Calculated properties

In the lab, BaTa2O6 (hexagonal, P6/mmm) shows a density of 7.65 g/cm³ (experimental density). Calculations on barium metatantalate (space group P63/mcm) with r2SCAN meta-GGA yield a D_calc of 7.02 g/cm3 and a cohesive energy Ec of 7.16 eV/atom.
Calculations on Y5Ge2Sb2 (space group Cmce) with r2SCAN+rVV10 yield a formation energy of -1.17 eV/atom.
Calculations on the (110) surface of Ba2Cu3Ag (space group Imm2) with r2SCAN meta-GGA yield a workfunction of 2.64 eV.
Calculations on vanadium iron boride (VFe3B4) (space group Pmmn) with r2SCAN meta-GGA yield a shear modulus G of 194 GPa and a Young's modulus E of 464 GPa.
Calculations on hafnium iron silicide (Hf2Fe3Si) (space group P63/mmc) with DFT (PBEsol) yield a formation energy of -0.61 eV/atom.
With r2SCAN meta-GGA, we obtain for EuZn7Ni8C32N32 (space group P-42m) (remark: the magnetic order is undecided) a magnetic moment of 0.09 Bohr magnetons per atom.
With DFT (PBEsol), we obtain for tricopper arsenide (space group P63/mmc) a magnetic moment of 0.00 Bohr magnetons per atom.
Calculations on LuScO3 (space group P-1) with HSE06 hybrid DFT yield a calculated lowest direct bandgap of 6.16 eV.
Calculations on ZnLuAsO (space group P4/nmm) with HSE06 hybrid DFT yield a calculated lowest direct bandgap of 1.70 eV, a calculated fundamental gap including spin–orbit effects of 1.58 eV, a D_calc of 8.18 g/cm3 and a decomposition energy ΔEd (compound minus competing phases) of 27 meV per atom.
Calculations on LiSr2Si3 (space group Fddd) with r2SCAN meta-GGA yield a calculated E_gap of 0.00 eV.
Calculations on AlNb3P6O24 (space group R3) with DD-r2SCANH with spin-orbit coupling yield a bandgap difference (lowest direct − fundamental, DD-r2SCANH) of 0.04 eV.
With PET-MAD corrected by r2SCAN+rVV10, by classical dynamics, we obtain for Na3TaSe4 (space group I-43m) (element: Na, temperature: 600, vacancies: 2) (remark: from a line fitted to a curved Arrhenius plot) an Arrhenius activation energy of sodium diffusivity with 2% of sodium sites unoccupied from MD simulations using a DFT-corrected machine-learning potential of 0.13 eV.
With r2SCAN meta-GGA, we obtain for a (001) slab of Th2La4Cs2Ge5Se7 (space group P1) (remark: may be polar) a specific surface energy of 0.45 J/m^2.
With r2SCAN meta-GGA, we obtain for OsAsP (space group Pmn21) a formation energy of -0.44 eV/atom.
With r2SCANh, we obtain for cadmium beryllium tin sulfide (Cd16Be3SnS20) (space group I-4) a calculated E_gap of 1.29 eV.
With r2SCAN+rVV10, we obtain for the neutral V(Te) defect in Ba2LiKGe4Te (space group P-42m) a net magnetic moment of the vacancy supercell relative to the pristine supercell of 0.97 μB.
Calculations on the (0001) surface of VRu3 (space group P63/mmc) with r2SCAN meta-GGA yield a specific surface energy of 2.29 J/m^2.
Calculations on germanium disulfide (space group P-3c1) (scheme: MBD-FI, parts: layers) with HSE06+TS yield a HSE06 exfoliation energy E_exf with TS dispersion correction of 15.7 meV Å⁻².
Calculations on BiCoO3 (space group R-3) with r2SCAN+U yield a formation energy of -1.22 eV/atom.
Calculations on W2B2C (space group P63/mmc) with r2SCAN meta-GGA yield a formation energy of -0.29 eV/atom.
Calculations on BeTiAs2O8 (space group I-4) with an optimally tuned hybrid (PBE-based, with a spin-orbit correction) yield a calculated difference between the minimum direct gap and the fundamental gap with the optimally tuned hybrid functional of 0.00 eV.
Calculations on Ca6Mg23 (space group Fm-3m) with BEEF-vdW yield a cell volume per atom of 27.0 Å³ per atom.
With r2SCAN meta-GGA, we obtain for a (111) slab of ZrPt intermetallic (space group P4/nmm) a workfunction of 3.99 eV.
Calculations on lithium aluminum vanadium oxide (LiAlV4O8) (space group I-4) with r2SCAN+U yield a maximum on-site magnetic moment of 1.44 μB, a magnetization of 0.00 T and a min(E_non-FM) − EFM of -46 meV per magnetic atom.
With HSE06 hybrid DFT, we obtain for Ga2ZnMg2BaGe2O10F2 (space group C2) a calculated E_gap of 4.91 eV.
With r2SCAN meta-GGA, we obtain for the (20-21) surface of ScGaO3 (space group P63/mmc) a specific surface energy of 1.43 J/m^2.
Calculations on the H(i) defect in Nb3Re intermetallic (space group Fm-3m) with r2SCAN meta-GGA (remark: in a cell of 16 atoms) yield an Eb of one added H atom of 0.11 eV and a relaxation volume of one H interstitial of 3.0 Å3.
Calculations on Cs2LaNdSe4 (space group P2/m) with HSE06 hybrid DFT (remark: 4f levels left out) yield a calculated lowest direct bandgap of 2.73 eV and a calculated fundamental gap including spin–orbit effects of 2.58 eV.
When ZnPdF6 (R-3) is measured, the volume is 12.10 Å³/atom (diffraction). Calculations on ZnPdF6 (space group R-3) with r2SCAN+rVV10 yield a cell volume per atom of 11.7 Å³ per atom.
Calculations on tantalum tungsten selenide (Ta3WSe8) (space group Cm) (compare: mixture) with RPBE yield an Eg (RPBE) of 0.00 eV.
Calculations on AlZn6CuTe2S6 (space group Cm) with r2SCAN meta-GGA yield a cell volume per atom of 21.4 Å³ per atom.
Calculations on a (01-12) slab of Mg2LiAsI2 (space group P-3m1) with r2SCAN+rVV10 yield a specific surface energy of 0.38 J/m^2.